Calculated properties

We ran PBEsol on a 2D sheet of FeCl$_3$ in P312 (2-layer slab) and found that its magnetic moment per atom is 1.25 μ_B/atom.
When AlInP2 in P-4m2 is calculated with HSE06 (remark: doubtful: it includes the strain energy of another functional's geometry), the energy relative to the composition-weighted average of InP and AlP in their F$\bar{4}$3m forms is 13.02 meV/atom.
We ran PBEsol on the (100) surface of HfPtGe2 in Pmn21 (5.7 Å film) (remark: doubtful) and found that its average DOS within approximately ±0.2 eV of the Fermi level is 0.308 states/eV per atom.
When Pb3Sn in P63/mmc is calculated with PBE, the average DOS within approximately ±0.2 eV of the Fermi level is 0.500 states/eV per atom.
We ran r²SCAN on CsH$_2$AsO$_4$ in P2$_1$/m and found that its ΔE$_f$ is -1.46 eV/atom.
When HfTaC$_2$ in R$\bar{3}$m is calculated with PBEsol, the ΔE$_f$ is -0.90 eV/atom.
When the (10$\bar{1}$0) surface plane of merenskyite (PdTe$_2$) (3.5 Å thick film) is calculated with PBEsol, the surface energy per unit area is 0.36 J/m^2.
We ran PBEsol on the InTe(110) surface in C2/m (16.6 Å thick film) and found that its CBM depth below vacuum is 5.05 eV.
When the L12 AuCu$_3$(111) surface (6.4 Å thick film) is calculated with PBEsol, the surface energy per unit area is 1.45 J/m^2.
We ran PBE+D3(BJ) on smithsonite (ZnCO$_3$) in R$\bar{3}$c and found that its reciprocal of the direction-averaged inverse hole effective mass is 1.688 mₑ.
When Au$_2$PbP$_2$ in Cmcm is calculated with PBE+D3(BJ), the average DOS within approximately ±0.4 eV of the Fermi level is 0.294 states/eV per atom.
We ran PBE+D3(BJ) on a 2D sheet of BiSbTe$_3$ in R3m (2-layer slab) and found that its avg. NN distance r$_{NN}$ is 3.056 angstrom, its thickness between the outermost atoms is 17.56 angstrom and its average interlayer spacing is 10.10 angstrom.
We ran PBE on the 3C-SiC(110) surface (H-terminated 6.2 Å slab) and found that its calculated electronic band gap is 2.44 eV. In the lab, bulk SiC (beta, F-43m) shows a band gap of 2.4 eV.
We ran LDA on the In$_4$O$_3$Te$_3$(010) surface in Cm (8.3 Å thick film) and found that its calculated smallest direct gap is 0.780 eV.
We ran PBE+D3(BJ) on a Br substitutional on Se (site 3 of 4) in NbW$_2$MoSe$_8$ in P$\bar{6}$m2 (1 of 24 replaced) and found that its a-axis lattice constant is 3.312 angstrom, its cell length c is 25.27 angstrom, its mean dopant-site bond length (CN = 3) is 2.630 angstrom and its per-atom volume change ΔV/V$_0$ is -0.531 %.
We ran PBEsol on the (110) surface of ZrTiSi4 in C2/m (10.5 Å film) and found that its average DOS within approximately ±0.2 eV of the Fermi level is 0.411 states/eV per atom.
We ran PBEsol on AlTaO$_4$ in C2/m and found that its a-axis lattice constant is 12.17 angstrom, its lattice constant b is 3.785 angstrom, its cell length c is 6.458 angstrom, its ρ is 6.376 g/cm³, its avg. NN distance r$_{NN}$ is 1.868 angstrom and its lattice parameter β (conventional cell) is 107.7 deg. Experiment gives AlTaO4 (C2/m) a = 12.135, b = 3.776, c = 6.449 Å (database entry for the structure in Z. Anorg. Allg. Chem. 596, on the paper's own axes). Experiment gives AlTaO4 (alumotantite, Pbcn) a density of 7.47 g/cm³.
When a sheet of Sb4Se3Te3 in Cm (1 layer) is calculated with LDA (remark: doubtful), the ionization potential is 5.13 eV.
When the (11-20) surface of KCaCO3F in P-6m2 (7.7 Å film) is calculated with LDA, the CBM depth below vacuum is 1.81 eV.
When the ThBiSe(101) surface in P4/nmm (11.6 Å thick film) is calculated with r²SCAN+rVV10 (remark: doubtful), the average DOS within approximately ±0.2 eV of the Fermi level is 0.326 states/eV per atom.
We ran PBEsol on a sheet of Al3GaSe2S2 (remark: doubtful) and found that its CBM depth below vacuum is 3.88 eV.
We ran PBEsol on vacancy-ordered double perovskite Cs$_2$SnCl$_6$ in Fm$\bar{3}$m and found that its a-axis lattice constant is 10.35 angstrom, its ρ is 3.580 g/cm³, its avg. NN distance r$_{NN}$ is 2.720 angstrom and its mean nearest-neighbour (NN) distance of cesium for a coordination number of 12 is 3.661 angstrom. As measured, Cs2SnCl6 (Fm-3m) has a = 10.355 Å (powder, diffraction).
We ran PBEsol on a Te substitutional on Cl in K$_3$BaSe$_2$Cl in P4/mmm (1 of 4 replaced) and found that its substitution energy E$_{sub}$ is 2.96 eV.
When the Ca$_3$S$_2$Se(11$\bar{2}$0) surface in P$\bar{6}$m2 (8.0 Å thick film) is calculated with r²SCAN, the calculated electronic band gap is 2.71 eV.
When Hf$_2$ZrCN$_2$ in I4mm is calculated with r²SCAN, the cell volume per atom is 12.0 Å³ per atom.
When TaWTe$_4$ in Cm is calculated with PBE+D3(BJ), the average interlayer spacing is 6.681 angstrom.
When the (001) surface of GeSiO4 in P21/c (9.4 Å film) is calculated with PET-OMAD-S (machine-learned potential), the surface energy per unit area is 1.78 J/m^2.
We ran PBEsol on a neutral vacancy on the Si sublattice in TiSiC$_2$ in P3m1 (pure-element reservoirs, 36-atom supercell) and found that its E$_{form}$ is 5.08 eV.
We ran r²SCAN on cubic BaTiO3 in Pm-3m and found that its ΔE$_f$ is -3.43 eV/atom. Experiment gives BaTiO3 (P4mm) a formation enthalpy of -1659.8 kJ/mol (298 K).
We ran LDA on a neutral vacancy on the O sublattice (site 2 of 6) in Zr$_3$NbO$_8$ in Pmm2 (24-atom supercell) and found that its average displacement of first-nearest-neighbor atoms away from the defect site is -0.079 angstrom and its maximum change in position of a host atom is 0.315 angstrom.
We ran PBE on a Si substitutional on Ga (site 2 of 2) in defect chalcopyrite CdGa$_2$S$_4$ (1 of 10 replaced) and found that its a-axis lattice constant is 5.669 angstrom, its cell length c is 10.44 angstrom, its mean dopant-site bond length (CN = 4) is 2.179 angstrom and its per-atom volume change ΔV/V$_0$ is 1.017 %.
When P substituting for C in Ti2AlC MAX phase in P63/mmc (1 in 8) is calculated with PET-OMat-S (machine-learned potential), the substitution energy E$_{sub}$ is 1.05 eV.